Simulation summary

| formula | space group | case | functional | remark | result | measured |
|---|---|---|---|---|---|---|
| SnI<sub>2</sub>O<sub>6</sub>F<sub>2</sub> | - | 2D sheet | r²SCAN+rVV10 | - | E<sub>vac</sub> − E<sub>CBM</sub> 3.5 eV | - |
| Mg3Hf2TaN6 | C2/m | (100) surface, 19.9 Å film | r²SCAN | - | computed band gap 0.0 eV | - |
| fergusonite LaNbO<sub>4</sub> | C2/c | Au<sub>Nb</sub> center, 1 in 4 | HSE06 | - | computed maximum gap around the Fermi energy 3.103 eV; computed energy separation between the highest filled and lowest empty states 3.103 eV | undoped LaNbO4 (monoclinic fergusonite, C2/c): band gap = 4.35 eV (powder, UV-vis diffuse reflectance) |
| tungstenite (WS<sub>2</sub>) | P6<sub>3</sub>/mmc | 2D sheet, 4 layers | rev-vdW-DF2 | - | E<sub>vac</sub> − E<sub>VBM</sub> 5.4 eV | WS2 (R3m): ionisation energy = 5.74 eV (film, 1 layer) |
| InGeTe | R-3m | 2D sheet, 2 layers | r²SCAN+rVV10 | - | E<sub>vac</sub> − E<sub>VBM</sub> 5.1 eV | - |
| Co<sub>2</sub>NiTe<sub>6</sub> (cobalt nickel telluride) | P-31m | 2D sheet, 2 layers | HISS+SOC | - | work function φ 5.2 eV | - |
| AlB4N5 | I-4 | - | MN15-L | - | computed maximum gap around the Fermi energy 4.424 eV; computed energy separation between the highest filled and lowest empty states 4.424 eV | - |
| Ir<sub>4</sub>Ni intermetallic | R-3m | (0001) surface plane, 10.7 Å film | PBEsol+DMFT | - | computed band gap 0.0 eV | - |
| RbCl2 | I4/mmm | Se substituting for Cl (6-fold site), 1 in 20 | WC | - | computed maximum gap around the Fermi energy 1.675 eV | - |
| Ti2PdAl8 | P4/mmm | Hf substituting for Ti, 1 in 8 | PBEsol | - | density of states N(E) averaged over approximately E<sub>F</sub> ± 0.4 eV 0.484 states/eV per atom | - |
| ordered Hf<sub>0.2</sub>Ti<sub>0.8</sub>S<sub>0.8</sub>Se<sub>1.2</sub> | P3m1 | Sb<sub>Ti</sub> center (site 2 of 4), 6.25% Sb | r²SCAN-L | - | density of states N(E) averaged over approximately E<sub>F</sub> ± 0.4 eV 0.317 states/eV per atom | - |
| SnPb<sub>2</sub>TeO<sub>4</sub>Br<sub>2</sub> | Amm2 | - | r²SCAN | - | hole effective mass (harmonic mean over directions) 1.204 m₀ | - |
| Ba<sub>2</sub>Ag<sub>4</sub>Sn<sub>3</sub>Bi intermetallic | P-4m2 | neutral Bi<sub>Ag</sub> center (site 2 of 3), 30-atom cell, from the pure elements | HSE06 | doubtful: it includes the strain energy of another functional's geometry | energy of formation -0.1 eV | - |
| SrAg<sub>2</sub>Zn intermetallic | R3m | - | PBEsol | - | c<sub>13</sub> 24.79 GPa; c<sub>33</sub> 53.29 GPa; c<sub>44</sub> 13.93 GPa; Voigt-Reuss-Hill Poisson ratio ν<sub>VRH</sub> 0.338; speed of sound (longitudinal, polycrystalline) 3.235 km/s; transverse acoustic velocity v<sub>T</sub> in polycrystalline form 1.601 km/s | - |
| Fe2P-type Pt<sub>2</sub>Ge | - | - | WC | doubtful: it includes the strain energy of another functional's geometry | E<sub>form</sub> -0.4 eV/atom | - |
| Ru<sub>4</sub>Al<sub>7</sub>Sb (ruthenium aluminum antimonide) | P-1 | far pair | CHGNet 0.3.0 (machine-learned potential) | doubtful: the cells may differ in a second way, such as a distortion that only some of them made, so their differences needn't come from the stated change | pair binding energy (negative = bound) -0.030 eV | - |
| V<sub>4</sub>MoIr<sub>5</sub> intermetallic | P4/mmm | - | r²SCAN | - | V/N 14 A^3/atom | - |
| W2VReS8 | Imm2 | neutral Re-on-S antisite (site 4 of 4), 24-atom cell, from the pure elements | PET-OMat-S (machine-learned potential) | doubtful: it includes the strain energy of another functional's geometry | energy of formation 5.6 eV | - |
| Ti<sub>3</sub>Ru<sub>2</sub>Pt intermetallic | P4/mmm | (101) surface plane, 5.9 Å film | HSE06 | doubtful: it includes the strain energy of another functional's geometry | specific surface energy 2.6 J/m² | - |
| Mn3B2O6 | Pnnm | Se substituting for O (site 1 of 2), 1 in 24 | HSE06 | not the ground state | computed maximum gap around the Fermi energy 3.105 eV; computed energy separation between the highest filled and lowest empty states 3.105 eV; net spin magnetisation per cell 60 μB; maximum spin magnetic moment on a single atom 4.473 μB | - |
| NiSn2 | Pnma | (010) surface, 8.0 Å film | r²SCAN+rVV10 | - | density of states N(E) averaged over approximately E<sub>F</sub> ± 0.2 eV 0.548 states/eV per atom | - |
| In<sub>8</sub>Al<sub>2</sub>As<sub>8</sub>BiSb | Pm | - | r²SCAN-L | - | V/N 29 A^3/atom | - |
| TaCl<sub>4</sub> (tantalum chloride) | C2/m | Sb<sub>Ta</sub> center, 1 in 12 | r²SCAN+D3(BJ) | - | substitution energy 3.5 eV | - |
| Ti2AlC MAX phase | P63/mmc | Mn substituting for Al, 12.5% Mn | PBEsol+DMFT | - | largest screened d-shell local moment in the paramagnetic phase 3.543 μB; max. d-shell μ<sub>inst</sub> 3.688 μB | - |
| RbMnO4 | Pnma | (001) surface, 3.8 Å film | HSE12s | - | E<sub>vac</sub> − E<sub>CBM</sub> 4.9 eV | - |
| YSbS<sub>3</sub> | P2<sub>1</sub>/m | (010) surface plane, 12.2 Å film | HISS | - | E<sub>vac</sub> − E<sub>VBM</sub> 5.7 eV | - |
| hexagonal WO<sub>3</sub> | P6/mmm | - | PBEsol | - | V/N 15 A^3/atom | volume = 14.99 Å³/atom (diffraction) |
| orthorhombic SiS2 | Ibam | Li substituting for Si, 1 in 12 | r²SCAN | - | computed maximum gap around the Fermi energy 2.033 eV; computed energy separation between the highest filled and lowest empty states 0.605 eV | - |
| Ti<sub>3</sub>WO<sub>8</sub> (titanium tungsten oxide) | P2 | - | PBEsol | - | density of states N(E) averaged over approximately E<sub>F</sub> ± 0.4 eV 0.566 states/eV per atom; near-E<sub>F</sub> spin polarization 32.55 %; maximum spin magnetic moment on a single atom 0.679 μB; energy relative to the composition-weighted average of WO<sub>2</sub> and TiO<sub>2</sub> in their Pbcn forms 47.28 meV/atom | - |
| PdCuBr6 | C2/m | sheet, 2 layers | r²SCAN+rVV10 | - | maximum spin magnetic moment on a single atom 0.492 μB | - |
| ScRh2NiB | P4/mmm | - | r²SCAN | - | length of lattice vector a 4.100 Å; c-axis length 3.856 Å | - |
| wolframite-type MgMoO4 | P2/c | Na substituting for Mo, 1 in 4 | PBEsol | doubtful | substitution energy 12.6 eV | - |